Calculated properties

Task: estimate the SCAN result for CeB<sub>4</sub> [P4/mbm, No. 127].
Answer: formation energy -0.64 eV per atom

Q: What does HSE06+D3 give for PbTaSe<sub>2</sub> [P-6m2, No. 187]?
A: The formation energy is -0.78 eV per atom.

When Sc5Ga3 (P63/mcm) is measured, the formation enthalpy is -475 kJ/mol (give or take 0.021, by high-temperature direct synthesis calorimetry).
Task: estimate the HSE06 hybrid DFT result for Sc<sub>5</sub>Ga<sub>3</sub> [P6<sub>3</sub>/mcm, No. 193].
Answer: formation energy -0.58 eV per atom

As measured, AuSn (P63/mmc) has a formation enthalpy of -30.5 kJ/mol, or -0.158 eV per atom (at 273 K, by metal solution calorimetry).
Q: What does r2SCAN+rVV10 give for yuanjiangite (AuSn)?
A: The formation energy is -0.14 eV per atom.

As measured, USi2 (I41/amd) has a formation enthalpy of -131 kJ/mol (direct-reaction calorimetry).
Q: What does LAK give for USi2 [I41/amd]?
A: The formation energy is -0.46 eV per atom.

Task: estimate the RPBE result for KSbSe<sub>2</sub> [P-1, No. 2].
Answer: formation energy -0.70 eV per atom

Task: estimate the r2SCAN meta-GGA result for trirutile CoTa<sub>2</sub>O<sub>6</sub>.
Answer: formation energy -2.69 eV per atom

Task: estimate the DFT-LDA result for CsCu<sub>2</sub>I<sub>3</sub> [Cmcm, No. 63].
Answer: formation energy -0.61 eV per atom

In experiments on CaC2 (I4/mmm), the formation enthalpy is -14.1 kcal/mol (tetragonal).
Task: estimate the BEEF-vdW result for CaC<sub>2</sub> [I4/mmm, No. 139].
Answer: formation energy -0.13 eV per atom

Measurements on LiBH4 (Pnma) find a formation enthalpy of -190.8 kJ/mol (298 K).
Q: What does HSE06 hybrid DFT give for orthorhombic LiBH<sub>4</sub>?
A: The formation energy is -0.36 eV per atom.

Task: estimate the vdW-DF-cx result for SrAuSi3 [I4mm].
Answer: formation energy -0.43 eV per atom

Task: estimate the HSE06 hybrid DFT result for MoSi2-type OsAl<sub>2</sub>.
Answer: formation energy -0.72 eV per atom

Measurements on Na2S2 (P63/mmc) find a formation enthalpy of -398 kJ/mol, or -1.03 eV/atom (powder, 298.15 K, experimental value quoted from the National Bureau of Standards tables).
Q: What does r2SCANh give for beta-Na<sub>2</sub>S<sub>2</sub> [P6<sub>3</sub>/mmc, No. 194]?
A: The formation energy is -1.02 eV per atom.

Measurements on NiCl2 (R-3m) find a formation enthalpy of -305.3 kJ/mol (298 K).
Q: What does PBE+U give for CdCl2-type NiCl<sub>2</sub> [R-3m, No. 166]?
A: The formation energy is -1.04 eV per atom.

Q: What does r2SCAN0 give for BiCdO<sub>2</sub>Cl [P2<sub>1</sub>/m, No. 11]?
A: The formation energy is -1.35 eV per atom.

Measurements on UAs2 (P4/nmm) find a formation enthalpy of -252 kJ/mol (298 K).
Task: estimate the RPBE result for UAs<sub>2</sub> [P4/nmm, No. 129].
Answer: formation energy -0.62 eV per atom

Task: estimate the GGA-PBEsol result for Cs<sub>2</sub>HgSn<sub>3</sub>S<sub>8</sub> [P2<sub>1</sub>2<sub>1</sub>2<sub>1</sub>, No. 19].
Answer: formation energy -0.62 eV per atom

When Th3N4 (R-3m) is measured, the formation enthalpy is -1315 kJ/mol (298.15 K, National Bureau of Standards evaluation of thermochemical measurements).
Q: What does r2SCAN+rVV10, corrected for spin-orbit coupling give for Th<sub>3</sub>N<sub>4</sub> [R-3m, No. 166]?
A: The formation energy is -1.90 eV per atom.

Q: What does HSE06 hybrid DFT give for SrGe<sub>2</sub> [P-3m1, No. 164]?
A: The formation energy is -0.51 eV per atom.

In the lab, AgIO3 (Pca21) shows a formation enthalpy of -42.02 kcal/mol (298 K).
Task: estimate the r2SCAN+D4 result for AgIO<sub>3</sub> [Pca2<sub>1</sub>, No. 29].
Answer: formation energy -0.35 eV per atom

Q: What does optB88-vdW give for LuNiC<sub>2</sub> [Amm2, No. 38]?
A: The formation energy is -0.38 eV per atom.

Q: What does GGA-PBE give for Cs<sub>2</sub>NaBiCl<sub>6</sub> [Fm-3m, No. 225]?
A: The formation energy is -1.66 eV per atom.

Q: What does optB86b-vdW give for YSi<sub>2</sub> [P6/mmm, No. 191]?
A: The formation energy is -0.56 eV per atom.

Task: estimate the r2SCAN meta-GGA result for cubic CsSnCl<sub>3</sub> [Pm-3m, No. 221].
Answer: formation energy -1.63 eV per atom